Computed values

We ran PBEsol on Mo₂NbTi (space group P2/m, no. 10) and found that its mean bond length between the Ti site and its 8 nearest neighbours is 2.741 Å.

We ran PET-OMAD-S (machine-learned potential) on NNbTa (space group P4/nmm, no. 129) and found that its K_0 is 233 GPa.

We ran WC on ordered AlP₀.₅As₀.₅ (space group P4̄m2, no. 115) (biaxially strained by +2% in the (001) plane, cell otherwise fixed) and found that its hole effective mass m_h* harmonically averaged over directions is 0.268 m₀.

When 4H-Ag (ε_biax = -1.5% in the (0001) plane) is calculated with PBE, the cell volume per atom is 17.5 A^3/atom. When unstrained Ag (P63/mmc) is measured, the volume is 18.04 Å³/atom (diffraction).

We ran r2SCAN on α-GeTe (space group R3m, no. 160) (ε_biax = +1% in the (0001) plane) and found that its length of lattice vector a is 4.229 Å, its cell length c is 10.91 Å, its density is 5.900 g/cm^3, its average nearest-neighbour interatomic distance is 2.829 Å, its minimum first-shell distance around Te is 2.829 Å and its d_max from Te to its first coordination shell is 3.293 Å. Experimentally, unstrained GeTe (R3m) has a = 4.16, c = 10.677 Å (powder XRD). Experimentally, unstrained GeTe (rhombohedral, R3m) has a density of 6.19 g/cm³.

We ran rev-vdW-DF2 on zinc-blende InP (space group F4̄3m, no. 216) and found that its calculated E_gap is 0.32 eV. When InP (F-43m) is measured, the band gap is 1.35 eV (cubic (-43m)).

When CNbTi (space group P3m1, no. 156) is calculated with vdW-DF-cx, the cell volume per atom is 13.3 A^3/atom.

When C₂NbSi (space group P4̄m2, no. 115) is calculated with PBE, the Debye temperature (elastic) is 473.0 K.

We ran PET-MAD-S 1.6 (machine-learned potential) on ordered Mg₀.₅Zn₀.₅O (space group P4/mmm, no. 123) and found that its isotropic average of the lattice thermal conductivity tensor at 300 K is 17.74 W m-1 K-1, its κ_L perpendicular to c at 300 K is 19.38 W m-1 K-1, its lattice thermal conductivity κ_L along c at 300 K is 14.45 W m-1 K-1 and its average lattice thermal conductivity of the isotopically pure crystal at 300 K is 18.21 W m-1 K-1.

When AsB₂Sb (space group P4̄m2, no. 115) (ε_biax = +2.4% in the (001) plane) is calculated with PBEsol, the cell volume per atom is 16.2 A^3/atom.

We ran PBEsol on D022 VNi3 (space group I4/mmm) and found that its density is 8.758 g/cm^3, its average nearest-neighbour interatomic distance is 2.460 Å, its length of lattice vector a is 3.479 Å, its cell length c is 7.113 Å and its mean bond length between the V site and its 12 nearest neighbours is 2.478 Å. Experiment gives it a = 3.542, c = 7.173 Å (D022).

We ran PBEsol on antifluorite Li₂S (pressurized to 6 GPa) and found that its length of lattice vector a is 5.444 Å, its density is 1.892 g/cm^3, its average nearest-neighbour interatomic distance is 2.357 Å, its minimum first-shell distance around S is 2.357 Å, its d_max from S to its first coordination shell is 2.357 Å and its ΔV/V_0 is -10.80 %. Experimentally, Li2S (Fm-3m) at ambient pressure has a density of 1.66 g/cm³. Experimentally, Li2S (fluorite, Fm-3m) at ambient pressure has a = 5.71 Å (X-ray diffraction).

When zinc-blende CdSe (ε_biax = +2.4% in the (111) plane) is calculated with GW (G₀W₀@PBE), the calculated E_gap is 1.04 eV. Measurements on unstrained CdSe (zincblende, F-43m) find a band gap of 1.7 eV (300 K).

When AuI (space group F-43m) is calculated with r2SCAN, the density is 7.998 g/cm^3. Experimentally, AuI (tetragonal, P42/ncm) has a density of 8.25 g/cm³.

When blue gold (AuIn₂) (ε_biax = +2% in the (111) plane) is calculated with PBEsol, the ρ(300 K) is 8.3 μΩ cm. As measured, unstrained AuIn2 (Fm-3m) has a resistivity of 8 μΩ cm (295 K, quoted from Jan et al.).

When wurtzite MgSe (space group P63mc) (+2% biaxial strain in the (0001) plane, other dimensions held) is calculated with PBEsol, the average nearest-neighbour interatomic distance is 2.603 Å, the minimum first-shell distance around Se is 2.603 Å and the d_max from Se to its first coordination shell is 2.607 Å.